Relaxed structures from a DFT study of K on Pb's site in PbTiO3 (P4mm)

They can include metastable forms and reference structures, such as a clean host or a free molecule. Learned potentials proposed many of the starting structures, and made any amorphous part.

A periodic cell (KO36Pb11Ti12, charge -1), relaxed in r2SCAN:
60
Lattice="7.6846 -3.8423 4.4826 3.8423 7.6846 -4.4826 -3.8423 7.6846 4.4826" pbc="T T T"
O 3.843 5.706 -2.724
Ti 5.733 5.792 -2.332
O 1.957 1.954 -0.61
O 1.917 5.77 -0.585
O 5.78 5.766 -0.57
O 1.92 9.607 -0.583
Pb 0.016 3.819 0.11
Pb 3.834 3.834 0.099
Pb 7.703 3.848 0.113
Pb 0.012 7.686 0.092
Pb 3.838 7.68 0.1
Pb 7.695 7.671 0.098
Pb 3.824 11.539 0.098
Pb 0.003 11.554 0.11
O 5.743 0.001 1.673
O 3.849 1.945 1.673
O 7.676 1.897 1.666
O 1.938 3.849 1.67
O 5.775 3.846 1.683
O 0.007 5.755 1.662
O 3.848 5.767 1.68
O 7.684 5.78 1.67
O 1.915 7.684 1.677
O 5.758 7.684 1.67
O 0.004 9.61 1.665
O 3.838 9.596 1.671
O 1.933 11.526 1.679
O 1.982 0.005 1.771
O 0.005 1.977 1.76
O 9.538 3.843 1.755
Ti 5.762 1.924 2.128
Ti 9.633 1.957 2.132
Ti 9.639 5.736 2.136
Ti 1.929 5.754 2.127
Ti 5.777 5.763 2.127
Ti 1.923 9.614 2.125
Ti 5.756 9.597 2.123
Ti 1.894 1.892 2.151
O 5.732 -1.894 3.886
O 1.933 1.936 3.914
O 5.767 1.926 3.889
O -1.886 5.741 3.872
O 1.922 5.749 3.886
O 5.776 5.763 3.889
O 1.923 9.611 3.884
O 5.742 9.578 3.878
Pb 3.833 3.838 4.589
Pb -0.034 7.691 4.601
Pb 3.844 7.696 4.587
O 5.752 -0.002 6.147
O -0.004 5.745 6.147
O 5.747 7.682 6.14
O 3.842 1.929 6.177
O 1.921 3.84 6.18
O 5.761 3.843 6.169
O 3.835 5.753 6.175
Ti 5.774 1.909 6.599
Ti 1.901 5.77 6.612
Ti 5.769 5.778 6.6
K 3.846 3.846 8.786

A periodic cell (KO36Pb11Ti12, charge +1), relaxed in r2SCAN with forces of up to 0.18 eV/Å left:
60
Lattice="7.6846 -3.8423 4.4826 3.8423 7.6846 -4.4826 -3.8423 7.6846 4.4826" pbc="T T T"
O 3.835 5.715 -2.815
Ti 5.681 5.692 -2.344
O 2.025 2.018 -0.641
O 1.927 5.721 -0.625
O 5.691 5.73 -0.584
O 1.938 9.561 -0.627
Pb 7.703 3.785 0.047
Pb 0.051 3.909 -0.001
Pb 3.854 3.868 0.045
Pb -0.007 7.704 0.076
Pb 3.829 7.699 0.062
Pb 7.722 7.667 0.116
Pb 3.814 11.584 0.1
O 7.689 1.904 1.643
O 0.028 5.778 1.622
O 0.021 9.637 1.615
O 5.77 0.026 1.663
O 5.774 3.841 1.699
O 9.539 3.832 1.67
O 3.802 5.735 1.716
O 7.668 5.796 1.73
O 1.907 7.692 1.684
O 5.739 7.664 1.662
O 3.816 9.602 1.654
O 1.952 11.547 1.718
O 1.525 0.297 1.816
O 0.414 1.334 1.823
O 3.879 1.88 1.769
O 1.838 3.855 1.772
Ti 9.649 1.948 2.084
Ti 9.489 5.687 2.104
Ti 5.701 5.759 2.141
Ti 1.912 9.599 2.111
Ti 5.737 9.593 2.062
Ti 5.825 1.925 2.16
Ti 1.899 5.806 2.168
Ti 2.116 2.103 2.354
O 5.704 9.565 3.822
O 5.734 -1.865 3.92
O 5.863 1.858 3.926
O -1.84 5.737 3.885
O 1.823 5.834 3.929
O 5.744 5.773 3.901
O 1.879 9.599 3.877
O 2.024 2.011 4.122
Pb 0.045 7.735 4.517
Pb 7.633 7.716 4.502
Pb 3.862 7.694 4.555
Pb 3.876 3.896 4.685
O 5.751 7.696 6.085
O 5.952 -0.106 6.17
O 3.893 1.881 6.218
O 5.779 3.837 6.2
O 1.867 3.9 6.22
O 3.824 5.764 6.228
O -0.117 5.961 6.203
Ti 5.817 1.891 6.617
Ti 1.889 5.817 6.646
Ti 5.789 5.799 6.591
K 3.831 3.816 8.583

A periodic cell (KO36Pb11Ti12, charge +1), relaxed in r2SCAN with forces of up to 0.17 eV/Å left:
60
Lattice="7.6846 -3.8423 4.4826 3.8423 7.6846 -4.4826 -3.8423 7.6846 4.4826" pbc="T T T"
O 3.83 5.697 -2.76
Ti 5.718 5.78 -2.324
O 2.935 9.646 -1.39
O 5.726 5.732 -0.565
O 1.869 5.77 -0.623
O 1.918 1.939 -0.52
Pb 7.538 3.692 0.008
Pb 0.048 3.988 0.028
Pb 3.79 3.862 0.085
Pb 3.84 7.649 0.078
Pb -0.08 7.695 0.117
Pb 7.566 7.809 0.051
Pb -0.048 11.573 0.133
Pb 3.86 11.602 0.12
Ti 9.448 5.701 1.546
O 9.486 3.82 1.622
O -0.004 5.801 1.626
O 7.651 1.875 1.659
O 3.852 1.952 1.719
O 1.877 3.851 1.681
O 5.774 3.853 1.672
O 3.808 5.746 1.703
O 7.638 5.809 1.723
O 1.918 7.715 1.659
O 5.734 7.685 1.659
O 0.003 9.611 1.722
O 3.814 9.601 1.683
O 1.932 11.488 1.68
O 1.969 0.004 1.796
O 5.717 -0.017 1.789
O -0.053 1.912 1.884
Ti 5.775 1.934 2.15
Ti 9.613 1.955 2.089
Ti 1.9 5.782 2.14
Ti 5.699 5.763 2.142
Ti 2 1.915 2.157
Ti 1.903 9.6 2.208
Ti 5.716 9.596 2.165
O 1.975 1.949 3.915
O 5.815 2.015 3.914
O -1.877 5.682 3.872
O 1.881 5.793 3.9
O 5.714 5.763 3.899
O 5.728 9.51 3.919
O 1.915 9.598 3.974
O 5.778 -1.938 4.068
Pb 3.819 3.882 4.644
Pb -0.033 7.637 4.632
Pb 3.834 7.626 4.618
O 5.739 0.036 6.012
O 3.813 1.933 6.195
O 5.753 3.854 6.193
O 5.745 7.668 6.162
O 1.924 3.863 6.288
O 0.014 5.749 6.256
O 3.808 5.763 6.272
Ti 5.747 1.87 6.597
Ti 1.897 5.767 6.734
Ti 5.763 5.768 6.687
K 3.889 3.768 8.739

A periodic cell (KO36Pb11Ti12, charge +1), relaxed in r2SCAN with forces of up to 0.22 eV/Å left:
60
Lattice="7.6846 -3.8423 4.4826 3.8423 7.6846 -4.4826 -3.8423 7.6846 4.4826" pbc="T T T"
O 3.816 5.745 -2.707
Ti 5.632 5.804 -2.313
Ti 1.96 9.577 -2.247
O 2.016 1.944 -0.607
O 1.871 5.737 -0.552
O 5.723 5.79 -0.551
O 1.944 9.619 -0.481
Pb 7.65 3.84 0.104
Pb 3.832 3.861 0.141
Pb 0.047 7.658 0.132
Pb 7.663 7.685 0.106
Pb 3.809 11.396 0.06
Pb 0.027 11.566 0.103
Pb 0.065 3.875 0.151
Pb 3.854 7.642 0.159
O 5.81 0.017 1.529
O 7.706 1.898 1.649
O 1.996 -0.009 1.744
O 3.85 1.928 1.689
O 5.777 3.848 1.722
O 1.922 3.853 1.728
O 0.04 5.713 1.707
O 7.71 5.787 1.674
O 5.753 7.686 1.717
O 0.034 9.617 1.678
O 3.845 9.601 1.697
O 1.94 11.553 1.7
O -0.005 1.938 1.777
O 9.552 3.871 1.767
O 3.833 5.758 1.785
O 1.912 7.657 1.782
Ti 5.789 1.895 2.086
Ti 1.936 9.638 2.144
Ti 5.801 9.64 2.091
Ti 1.882 1.87 2.171
Ti 9.606 1.984 2.162
Ti -1.875 5.723 2.196
Ti 1.953 5.761 2.227
Ti 5.818 5.762 2.177
O 4.771 -1.924 3.063
O 1.917 1.873 3.938
O 5.809 1.883 3.856
O 5.833 5.761 3.937
O 5.752 9.638 3.857
O 1.92 9.659 3.908
O -1.841 5.741 3.955
O 1.914 5.742 4.045
Pb 4.036 3.67 4.508
Pb -0.101 7.843 4.519
Pb 4.033 7.87 4.452
O 1.992 3.813 6.031
Ti 2.111 5.794 6.002
O 5.771 7.696 6.131
O 5.78 -0.028 6.184
O 3.895 1.926 6.212
O 5.811 3.821 6.192
O 3.902 5.724 6.227
O 0.062 5.72 6.339
Ti 5.838 5.796 6.595
K 3.837 3.866 8.749

A periodic cell (KO69Pb22Ti23, charge -1), relaxed in r2SCAN:
115
Lattice="-11.5269 3.8423 0 0 -11.5269 4.4826 -3.8423 7.6846 8.9651" pbc="T T T"
O -3.842 -1.942 1.688
O -9.59 -0.001 1.693
O -5.749 -0.003 1.696
O -7.68 1.906 1.692
O -3.847 1.939 1.69
O -1.979 -0.001 1.774
O -11.526 1.865 1.775
O -9.549 3.845 1.777
Ti -9.6 -1.908 2.146
Ti -5.751 -1.923 2.144
Ti -5.762 1.922 2.147
Ti -1.891 -1.891 2.159
Ti -1.893 1.893 2.157
Ti -9.633 1.952 2.162
O -5.77 -5.76 3.905
O -1.924 -5.758 3.905
O -9.589 -5.744 3.901
O -9.603 -1.915 3.904
O -5.751 -1.916 3.903
O -1.923 -1.923 3.924
O -9.602 1.919 3.927
O -5.76 1.92 3.907
O -1.925 1.923 3.922
O -9.605 5.769 3.923
Pb -7.72 -7.683 4.625
Pb -3.84 -7.694 4.612
Pb -11.528 -3.871 4.62
Pb -7.694 -3.851 4.605
Pb -3.841 -3.84 4.593
Pb -11.531 0 4.59
Pb -7.685 0.003 4.589
Pb -3.833 0.001 4.585
Pb -11.529 3.842 4.596
Pb -7.694 3.841 4.587
Pb -3.839 3.839 4.595
O -5.778 -7.679 6.184
O -1.938 -7.682 6.174
O -3.85 -5.755 6.177
O -7.684 -5.741 6.176
O -9.591 -3.838 6.169
O -5.757 -3.836 6.176
O -1.923 -3.846 6.174
O -11.53 -1.926 6.179
O -7.68 -1.91 6.173
O -3.841 -1.919 6.173
O -9.608 -0.005 6.168
O -5.759 0.001 6.171
O -11.529 1.919 6.176
O -7.683 1.917 6.174
O -3.842 1.921 6.175
O -13.448 3.842 6.18
O -9.606 3.839 6.175
O -5.764 3.838 6.171
O -11.529 5.763 6.179
O -7.688 5.761 6.17
O -13.449 7.682 6.172
O -11.528 -5.705 6.256
Ti -9.636 -5.791 6.64
Ti -5.774 -5.759 6.63
Ti -1.926 -5.774 6.625
Ti -9.605 -1.929 6.623
Ti -5.762 -1.918 6.626
Ti -1.923 -1.925 6.623
Ti -9.606 1.914 6.62
Ti -5.762 1.919 6.627
Ti -13.451 5.763 6.63
Ti -9.607 5.763 6.627
Ti -5.77 5.758 6.632
O -5.767 -5.758 8.391
O -13.455 -1.925 8.386
O -9.605 -1.927 8.382
O -5.762 -1.922 8.385
O -13.453 1.913 8.383
O -9.611 1.906 8.377
O -5.763 1.915 8.384
O -5.781 5.74 8.384
O -13.451 5.76 8.387
O -9.602 5.753 8.384
O -13.429 9.589 8.381
Pb -11.527 -3.854 9.069
Pb -7.692 -3.847 9.077
Pb -3.847 -3.84 9.092
Pb -11.53 -0.002 9.082
Pb -7.689 0.003 9.08
Pb -3.843 0.007 9.09
Pb -11.522 3.845 9.085
Pb -7.673 3.851 9.092
Pb -3.841 3.877 9.107
Pb -11.53 7.698 9.097
Pb -7.652 7.687 9.106
O -3.844 -5.759 10.674
O -9.607 -3.842 10.658
O -5.765 -3.842 10.676
O -11.526 -1.923 10.651
O -7.69 -1.919 10.653
O -3.845 -1.924 10.675
O -13.453 0.001 10.671
O -9.611 -0.002 10.655
O -5.764 0.004 10.651
O -11.528 1.918 10.65
O -7.689 1.909 10.66
O -3.842 1.925 10.661
O -13.447 3.847 10.651
O -9.612 3.835 10.656
O -5.777 3.838 10.655
O -11.52 5.756 10.658
Ti -13.443 -1.924 11.111
Ti -9.609 -1.921 11.113
Ti -5.773 -1.913 11.115
Ti -13.446 1.93 11.113
Ti -9.608 1.92 11.114
Ti -5.765 1.931 11.113
O -9.61 -1.923 12.869
O -5.786 -1.903 12.867
K -3.844 -3.842 13.294

A periodic cell (KO36Pb11Ti12, charge -1), relaxed in HSE06:
60
Lattice="7.6846 -3.8423 4.4826 3.8423 7.6846 -4.4826 -3.8423 7.6846 4.4826" pbc="T T T"
O 3.843 5.71 -2.729
Ti 5.73 5.796 -2.327
O 1.944 1.943 -0.642
O 1.914 5.764 -0.611
O 5.781 5.76 -0.605
O 1.917 9.608 -0.611
Pb 3.832 3.833 0.129
Pb 0.013 7.686 0.123
Pb 3.841 7.682 0.124
Pb 7.697 7.665 0.127
Pb 3.821 11.538 0.128
Pb 0.003 11.562 0.15
Pb 0.008 3.81 0.151
Pb 7.712 3.847 0.153
O 5.745 0 1.67
O 3.85 1.943 1.666
O 7.676 1.897 1.666
O 1.935 3.849 1.664
O 5.777 3.848 1.679
O 9.545 3.842 1.749
O 0.003 5.754 1.662
O 3.848 5.769 1.675
O 7.682 5.781 1.669
O 1.917 7.684 1.67
O 5.76 7.686 1.667
O 0.003 9.61 1.663
O 3.839 9.595 1.668
O 1.934 11.525 1.672
O 1.98 0.004 1.757
O 0.005 1.974 1.754
Ti 5.763 1.924 2.136
Ti 9.638 1.961 2.147
Ti 9.644 5.734 2.147
Ti 1.928 5.754 2.132
Ti 5.777 5.765 2.134
Ti 1.923 9.615 2.131
Ti 5.757 9.601 2.132
Ti 1.892 1.888 2.157
O -1.897 5.749 3.845
O 5.751 9.588 3.846
O 5.74 -1.906 3.851
O 1.934 1.935 3.88
O 5.768 1.925 3.857
O 1.922 5.75 3.85
O 5.776 5.766 3.854
O 1.924 9.611 3.85
Pb 3.833 3.838 4.62
Pb -0.037 7.69 4.639
Pb 3.85 7.704 4.623
O 5.748 0.003 6.147
O -0.002 5.744 6.142
O 5.747 7.682 6.14
O 3.841 1.931 6.171
O 1.924 3.84 6.171
O 5.762 3.843 6.163
O 3.834 5.754 6.17
Ti 5.77 1.911 6.613
Ti 1.902 5.768 6.619
Ti 5.767 5.778 6.609
K 3.845 3.845 8.806

A periodic cell (KO36Pb11Ti12, net moment 1 μB), relaxed in HSE06 with forces of up to 0.10 eV/Å left:
60
Lattice="7.6846 -3.8423 4.4826 3.8423 7.6846 -4.4826 -3.8423 7.6846 4.4826" pbc="T T T"
O 3.843 5.708 -2.731
Ti 5.727 5.799 -2.33
O 1.946 1.978 -0.639
O 1.915 5.732 -0.609
O 5.787 5.748 -0.605
O 1.911 9.651 -0.608
Pb 3.841 3.834 0.146
Pb 0.006 7.69 0.128
Pb 3.827 7.682 0.129
Pb 7.685 7.669 0.14
Pb 3.83 11.547 0.148
Pb 0.014 3.817 0.168
Pb 7.72 3.851 0.159
Pb 0.003 11.562 0.165
O 5.738 0.004 1.649
O 5.754 7.69 1.647
O 3.848 1.946 1.654
O 7.675 1.898 1.66
O 1.94 3.85 1.663
O 5.78 3.851 1.694
O 0.003 5.748 1.658
O 3.847 5.772 1.666
O 7.681 5.79 1.659
O 1.913 7.687 1.671
O 0.002 9.623 1.656
O 3.839 9.602 1.654
O 1.936 11.531 1.664
O 1.978 0.009 1.764
O 0.003 1.985 1.756
O 9.541 3.846 1.77
Ti 5.763 1.923 2.135
Ti 9.636 1.959 2.148
Ti 9.642 5.741 2.149
Ti 1.925 5.756 2.131
Ti 5.777 5.772 2.133
Ti 1.922 9.62 2.126
Ti 5.755 9.6 2.125
Ti 1.891 1.892 2.156
O 5.736 -1.874 3.849
O -1.897 5.72 3.847
O 1.927 9.63 3.846
O 5.746 9.567 3.843
O 5.766 1.897 3.856
O 1.946 1.955 3.882
O 1.923 5.739 3.852
O 5.783 5.798 3.855
Pb 3.831 3.838 4.62
Pb -0.052 7.696 4.643
Pb 3.843 7.709 4.632
O 5.744 0.004 6.127
O -0.002 5.748 6.129
O 5.744 7.688 6.122
O 3.841 1.929 6.164
O 1.928 3.846 6.181
O 5.763 3.847 6.182
O 3.835 5.762 6.165
Ti 5.769 1.911 6.612
Ti 1.902 5.779 6.614
Ti 5.765 5.787 6.608
K 3.84 3.849 8.807

A periodic cell (KO36Pb11Ti12, charge +1), relaxed in HSE06 with forces of up to 0.19 eV/Å left:
60
Lattice="7.6846 -3.8423 4.4826 3.8423 7.6846 -4.4826 -3.8423 7.6846 4.4826" pbc="T T T"
O 3.828 5.696 -2.758
Ti 5.714 5.79 -2.314
O 2.936 9.648 -1.426
O 1.874 5.782 -0.659
O 1.92 1.931 -0.565
O 5.72 5.741 -0.595
Pb 7.536 3.689 0.037
Pb 3.795 3.862 0.118
Pb 0.045 4.001 0.05
Pb 3.839 7.661 0.118
Pb 7.568 7.815 0.08
Pb -0.08 7.692 0.161
Pb -0.049 11.58 0.182
Pb 3.861 11.599 0.169
Ti 9.448 5.693 1.55
O 9.479 3.825 1.609
O -0.005 5.796 1.62
O 7.649 1.877 1.651
O 3.857 1.952 1.716
O 1.879 3.847 1.668
O 5.772 3.848 1.663
O 3.812 5.747 1.695
O 7.652 5.804 1.72
O 1.916 7.716 1.661
O 5.735 7.681 1.657
O 0.004 9.611 1.723
O 3.814 9.604 1.691
O 1.931 11.492 1.683
O 1.98 0.009 1.787
O 5.724 -0.028 1.801
O -0.061 1.916 1.882
Ti 9.614 1.962 2.092
Ti 1.903 5.78 2.143
Ti 5.706 5.758 2.143
Ti 2.012 1.911 2.163
Ti 5.776 1.93 2.157
Ti 1.903 9.602 2.214
Ti 5.715 9.592 2.173
O -1.879 5.684 3.826
O 1.98 1.951 3.881
O 5.809 2.009 3.88
O 1.882 5.782 3.86
O 5.711 5.757 3.86
O 5.723 9.516 3.887
O 1.919 9.6 3.942
O 5.772 -1.938 4.061
Pb 3.812 3.886 4.678
Pb -0.023 7.638 4.675
Pb 3.825 7.625 4.658
O 5.736 0.036 5.995
O 3.808 1.934 6.183
O 5.749 3.853 6.183
O 5.74 7.667 6.16
O 1.918 3.865 6.293
O 0.018 5.749 6.26
O 3.801 5.759 6.275
Ti 5.744 1.869 6.59
Ti 5.762 5.766 6.682
Ti 1.896 5.763 6.758
K 3.891 3.765 8.753

A periodic cell (KO36Pb11Ti12, charge +1), relaxed in DD-RSH-CAM with forces of up to 0.22 eV/Å left:
60
Lattice="7.6846 -3.8423 4.4826 3.8423 7.6846 -4.4826 -3.8423 7.6846 4.4826" pbc="T T T"
O 3.826 5.694 -2.757
Ti 5.71 5.793 -2.309
O 2.94 9.647 -1.465
O 1.869 5.785 -0.677
O 1.923 1.928 -0.579
O 5.711 5.748 -0.604
Pb 7.531 3.684 0.053
Pb 3.795 3.862 0.134
Pb 0.05 4.009 0.059
Pb 3.833 7.666 0.138
Pb 7.563 7.818 0.096
Pb -0.08 7.694 0.181
Pb -0.049 11.582 0.204
Pb 3.855 11.6 0.187
Ti 9.453 5.693 1.533
O 7.644 1.878 1.65
O 9.477 3.827 1.596
O -0.003 5.794 1.617
O 3.857 1.947 1.721
O 1.885 3.845 1.667
O 5.769 3.846 1.665
O 3.816 5.751 1.693
O 7.657 5.801 1.7
O 1.913 7.717 1.677
O 5.733 7.685 1.657
O 0.004 9.611 1.736
O 3.814 9.607 1.701
O 1.928 11.493 1.696
O 1.988 0.008 1.787
O 5.727 -0.032 1.81
O -0.059 1.918 1.855
Ti 9.611 1.968 2.087
Ti 1.908 5.779 2.142
Ti 5.715 5.759 2.136
Ti 2.011 1.908 2.16
Ti 5.773 1.929 2.16
Ti 1.902 9.603 2.223
Ti 5.715 9.593 2.177
O -1.883 5.681 3.806
O 1.882 5.775 3.845
O 5.714 5.757 3.841
O 1.98 1.945 3.867
O 5.814 2.009 3.87
O 5.725 9.516 3.877
O 1.923 9.604 3.937
O 5.772 -1.942 4.06
Pb 3.808 3.89 4.69
Pb -0.019 7.633 4.692
Pb 3.824 7.622 4.674
O 5.735 0.037 5.983
O 3.806 1.936 6.179
O 5.748 3.852 6.178
O 5.739 7.667 6.16
O 1.916 3.866 6.296
O 0.02 5.749 6.265
O 3.799 5.756 6.281
Ti 5.742 1.867 6.583
Ti 5.762 5.766 6.683
Ti 1.895 5.761 6.767
K 3.898 3.759 8.762

A periodic cell (KO36Pb11Ti12, charge -1), relaxed in DD-RSH-CAM with forces of up to 0.12 eV/Å left:
60
Lattice="7.6846 -3.8423 4.4826 3.8423 7.6846 -4.4826 -3.8423 7.6846 4.4826" pbc="T T T"
O 3.843 5.707 -2.728
Ti 5.728 5.798 -2.329
O 1.942 1.942 -0.658
O 1.914 5.764 -0.625
O 5.78 5.759 -0.619
O 1.917 9.608 -0.625
Pb 3.83 3.831 0.146
Pb 0.014 7.686 0.138
Pb 3.842 7.682 0.136
Pb 7.697 7.662 0.143
Pb 3.819 11.54 0.144
Pb 0.008 3.807 0.169
Pb 7.715 3.848 0.171
Pb 0.004 11.566 0.168
O 5.746 0 1.672
O 3.85 1.942 1.668
O 7.677 1.899 1.667
O 1.935 3.849 1.666
O 5.777 3.848 1.68
O 9.542 3.842 1.75
O 0.002 5.754 1.663
O 3.847 5.769 1.676
O 7.682 5.78 1.671
O 1.918 7.684 1.67
O 5.76 7.686 1.668
O 0.003 9.611 1.664
O 3.839 9.595 1.668
O 1.934 11.525 1.674
O 1.984 0.004 1.758
O 0.005 1.977 1.755
Ti 5.763 1.924 2.134
Ti 9.64 1.962 2.145
Ti 9.645 5.732 2.145
Ti 1.927 5.754 2.129
Ti 5.776 5.766 2.131
Ti 1.923 9.615 2.129
Ti 5.757 9.601 2.128
Ti 1.889 1.886 2.155
O 5.741 -1.908 3.835
O 5.767 1.925 3.842
O -1.899 5.75 3.829
O 1.922 5.75 3.835
O 5.776 5.766 3.839
O 1.924 9.61 3.835
O 5.752 9.589 3.83
O 1.934 1.934 3.866
Pb 3.833 3.838 4.634
Pb 3.852 7.707 4.641
Pb -0.04 7.69 4.657
O 5.749 0.003 6.148
O -0.001 5.746 6.145
O 5.748 7.682 6.142
O 3.841 1.931 6.169
O 1.925 3.84 6.17
O 5.761 3.843 6.162
O 3.835 5.754 6.169
Ti 5.769 1.911 6.61
Ti 1.903 5.767 6.616
Ti 5.767 5.777 6.605
K 3.845 3.845 8.823

A periodic cell (KO36Pb11Ti12, net moment 1 μB), relaxed in DD-RSH-CAM with forces of up to 0.12 eV/Å left:
60
Lattice="7.6846 -3.8423 4.4826 3.8423 7.6846 -4.4826 -3.8423 7.6846 4.4826" pbc="T T T"
O 3.843 5.705 -2.73
Ti 5.726 5.801 -2.332
O 1.946 1.974 -0.655
O 1.915 5.733 -0.623
O 5.788 5.749 -0.619
O 1.911 9.65 -0.622
Pb 0.007 7.689 0.144
Pb 3.828 7.681 0.143
Pb 0.015 3.813 0.186
Pb 3.838 3.832 0.161
Pb 7.722 3.852 0.179
Pb 7.687 7.666 0.156
Pb 3.826 11.549 0.164
Pb 0.003 11.567 0.183
O 5.756 7.69 1.648
O 5.74 0.004 1.651
O 3.848 1.946 1.656
O 7.675 1.899 1.661
O 1.939 3.85 1.663
O 5.778 3.851 1.693
O 0.002 5.747 1.657
O 3.846 5.772 1.667
O 7.68 5.79 1.659
O 1.915 7.687 1.671
O 0.003 9.624 1.654
O 3.839 9.603 1.654
O 1.936 11.531 1.664
O 1.982 0.009 1.764
O 0.002 1.99 1.756
O 9.538 3.846 1.77
Ti 5.763 1.923 2.133
Ti 9.638 1.961 2.146
Ti 9.643 5.738 2.148
Ti 1.924 5.756 2.128
Ti 5.775 5.772 2.13
Ti 1.922 9.621 2.124
Ti 5.755 9.6 2.122
Ti 1.889 1.89 2.155
O 5.736 -1.877 3.833
O 5.766 1.897 3.842
O -1.896 5.722 3.831
O 1.922 5.739 3.837
O 5.784 5.797 3.839
O 1.927 9.63 3.832
O 5.747 9.569 3.827
O 1.945 1.954 3.869
Pb 3.829 3.838 4.635
Pb 3.847 7.712 4.648
Pb -0.054 7.696 4.664
O 5.745 0.004 6.128
O -0.001 5.749 6.131
O 5.745 7.687 6.123
O 3.841 1.929 6.161
O 1.928 3.846 6.179
O 5.762 3.847 6.179
O 3.836 5.763 6.163
Ti 5.769 1.911 6.609
Ti 1.903 5.778 6.611
Ti 5.765 5.786 6.605
K 3.84 3.849 8.824
